r2SCAN+rVV10 predicts that a neutral Te-on-Se antisite in Cd4MnSe4Te in I-4, #82 (30-atom cell) has a total spin magnetic moment of the cell of 15 μ_B and a largest atomic spin magnetic moment of 4.474 μ_B.
r²SCAN gives Ir2RhCo3 in P3m1, #156 a D(E) averaged from about 0.2 eV below to about 0.2 eV above EF of 0.935 states/eV per atom, a spin polarization P close to the Fermi level of -34.62 %, a Voigt–Reuss–Hill shear modulus of 142.9 GPa, a polycrystalline Young's modulus (Hill) of 361.4 GPa, a single-crystal elastic constant C11 of 518.0 GPa and a single-crystal elastic constant C12 of 161.6 GPa.
HSE12s gives the (11-20) surface of Co2Pd2Ni in R3m (3.9 Å film) (remark: doubtful: the run may have ended in a false, metastable or unconverged electronic or spin state) a work function Φ of 4.32 eV.
GGA-PBEsol gives a neutral Cu-site vacancy in a sheet of CuI (36-atom cell) (remark: doubtful) a work function Φ of 4.82 eV.
r2SCAN+D3(BJ)-ATM predicts that NaYSSe (11-20) in R3m, #160 (4.0 Å film) has an electron affinity of 2.43 eV.
Experiment gives Ag2HgI4 (I-4) a band gap of 2.45 eV (nanostructure, diffuse reflectance). LDA predicts that Ag2HgI4 in I-4 has a calculated largest Eg near the Fermi energy of 1.262 eV and a calculated E_LUMO − E_HOMO of 1.262 eV.
optB86b-vdW gives SrMnPdAs2 (100) in I-4m2, #119 (8.3 Å film) a magnetic moment of 0.44 μB/atom.
MS-PBEl gives Sc4Co2Cu (0001) in R-3m, #166 (21.1 Å film) a D(E) averaged from about 0.2 eV below to about 0.2 eV above EF of 0.717 states/eV per atom.
HSE06 predicts that Mg2C3 (100) in Pnnm, #58 (10.5 Å film) has a calculated Eg^dir of 2.182 eV.
HSE12s predicts that ordered Sr1.5Ca0.5Zn (110) in P4/mmm, #123 (10.9 Å film) has a calculated Eg of 0.00 eV.
GGA-PBEsol gives Nb6WRh (100) in I4/mmm, #139 (6.8 Å film) a D(E) averaged from about 0.2 eV below to about 0.2 eV above EF of 1.078 states/eV per atom.
r2SCAN+SOC gives a neutral Y vacancy in Y3Rh3In2 in P63/mcm (32-atom cell) a D(E) averaged from about 0.4 eV below to about 0.4 eV above EF of 0.596 states/eV per atom.
LDA gives a thin (100)-oriented layer of BaRhPdSb2 (about 9 Å thick (on the ordered crystal's own axes), with Co for the outermost Rh) a calculated Eg of 0.00 eV.
GGA-PBEsol predicts that YScAu2Ga2 (11-20) in P-3m1, #164 (8.8 Å film) has a work function Φ of 4.36 eV.
MACE-MPA-0 (machine-learned potential) predicts that Rh10SiGe5 in Pm has a volume per atom of 14.3 A^3/atom.
r2SCAN+D3(BJ) predicts that Pb substituting for Sb (site 2 of 4) in Bi2Sb4Te9 in P3m1, #156 (1 in 12) has a ΔE_sub of -0.36 eV.
PBEsol+SOC predicts that Co2Pt5Ni3 in C2/m, #12 has a D(E) averaged from about 0.2 eV below to about 0.2 eV above EF of 1.315 states/eV per atom, a largest atomic spin magnetic moment of 1.869 μ_B and a maximum on-site orbital magnetic moment (absolute value) of 0.096 μ_B.
r²SCAN gives Sn substituting for Cr in CrGa2AlO6 in R3, #146 (1 in 4) (remark: doubtful) a ΔE_sub of 4.26 eV.
r²SCAN predicts that La2Ru2Al in Immm, #71 has a D(E) averaged from about 0.4 eV below to about 0.4 eV above EF of 0.640 states/eV per atom.
PBEsol+D3 gives La3BiIn4O12 in Pm, #6 (remark: doubtful: it includes the strain energy of another functional's geometry) a ΔEf of -2.39 eV/atom.
GGA-PBEsol gives substitutional Se in Te in Pm-3m, #221 (1 in 64) a D(E) averaged from about 0.4 eV below to about 0.4 eV above EF of 0.578 states/eV per atom.
GGA-PBEsol gives Hf substituting for Y in Mg3Y3Pt2Al in P31m, #157 (1 in 9) a D(E) averaged from about 0.4 eV below to about 0.4 eV above EF of 0.659 states/eV per atom.
HSE06 predicts that Pd3PtZn2 in P4/mmm, #123 has a calculated Eg of 0.00 eV.
EAM (force field) predicts that ordered Mo0.25W0.75Pt2 in C2/m, #12 has a volume per atom of 15.9 A^3/atom.